β-FeB [Pnma]; RPBE; bulk modulus: 265 GPa; vs experiment: bulk modulus = 248 GPa (powder, X-ray diffraction in a diamond anvil cell to 24 GPa)
rhombohedral Bi2Te3 [R-3m]; PBE0; bulk modulus: 17 GPa; vs experiment: bulk modulus = 32.5 GPa (alpha, rhombohedral tetradymite)
rock-salt BrLi; optB86b-vdW; bulk modulus: 28 GPa; vs experiment: bulk modulus = 23.8 GPa (NaCl structure, 298 K, adiabatic)
carobbiite (FK); r²SCAN+D4; bulk modulus: 36 GPa; vs experiment: bulk modulus = 29.3 GPa (carobbiite, static compression)